First-principles data

L12 Ni<sub>3</sub>Ge by r²SCAN (remark: doubtful) => N(E) within ~0.2 eV of E<sub>F</sub> 0.483 states/eV per atom
intermetallic NbMo<sub>5</sub> (#65) by GGA-PBEsol => longest center-to-vertex distance in the Mo coordination polyhedron 3.203 Å
TiSi<sub>2</sub> (titanium disilicide) (#225) by DFT-LDA => average volume per atom 16.5 A^3/atom [lab value: TiSi2 (Fddd): volume 14.14 Å³/atom (diffraction)]
intermetallic CoTi (#221), at the lattice parameters of CoAl by GGA-PBEsol (remark: doubtful) => net magnetization 0.00 μ_B/atom
zinc-blende indium arsenide, sheared by +6.75% between the [001] and [110] axes by GFN1-xTB (tight binding) (remark: without LO-TO splitting) => highest-frequency Γ mode without LO–TO splitting 230 cm^-1 [lab value: unstrained InAs (zinc blende, F-43m): highest zone-centre phonon 217.3 cm⁻¹ (300 K, Raman)]
ordered W<sub>0.5</sub>Mo<sub>0.5</sub>Se<sub>2</sub> (#187), (0001)-plane biaxial strain: +2.4% by r2SCANh => calculated E<sub>g</sub> 1.20 eV [lab value: W0.5Mo0.5Se2 (monolayer, P63/mmc): optical gap 1.65 eV (monolayer, 12 K, photoluminescence)]
BiSb<sub>3</sub>Se<sub>2</sub>Te<sub>4</sub>, 2D sheet by r²SCAN => E<sub>vac</sub> − E<sub>CBM</sub> 4.34 eV
Ga<sub>2</sub>PN (#46), Ima2-type ordering by PBE+D3 (remark: doubtful: it includes the strain energy of another functional's geometry) => energy difference ΔE with respect to the P-4m2 ordered configuration 17.73 meV atom⁻¹
ordered Ti<sub>0.5</sub>Hf<sub>0.5</sub>O<sub>2</sub> (#65) by GW (G0W0 from PBE) => calculated E<sub>g</sub> 3.71 eV [lab value: Ti0.5Hf0.5O2 (orthorhombic, Pbcn): optical gap 3.42 eV (nanostructure, nanocrystalline sputtered film, allowed indirect transition, optical transmission)]
intermetallic Mn<sub>2</sub>Fe<sub>3</sub>Ni<sub>3</sub> (#25) by MEAM (force field) => minimum optical phonon frequency ω<sub>min</sub> at the Γ point (imaginary modes negative) 42.13 cm^-1
lanthanum lutetium scandium oxide (La<sub>2</sub>LuScO<sub>6</sub>) (#6) by r²SCAN => m<sub>e</sub>* 0.70 m_0
lanthanum hafnium tantalum oxide (LaHf<sub>2</sub>TaO<sub>8</sub>) (#82) by r²SCAN => average volume per atom 12.3 A^3/atom
TiSTe, 2D sheet, -1% in-plane biaxial strain by SevenNet-l3i5 (machine-learned potential) => minimum optical phonon frequency ω<sub>min</sub> at the Γ point (imaginary modes negative) 87.66 cm^-1
cesium lead chloride (Cs<sub>4</sub>PbCl<sub>6</sub>) (#167) by GGA-PBE => m<sub>e</sub>* 1.21 m_0
platinum tin sulfide (PtSn<sub>2</sub>S<sub>6</sub>), 2D sheet by GGA-PBE => ionization potential (IP) 6.37 eV
intermetallic SrLa (#166) by GGA-PBEsol => N(E) within ~0.2 eV of E<sub>F</sub> 1.692 states/eV per atom, average Fermi velocity 2.549 10⁵ m/s, E − E(Cmmm) -21.85 meV atom⁻¹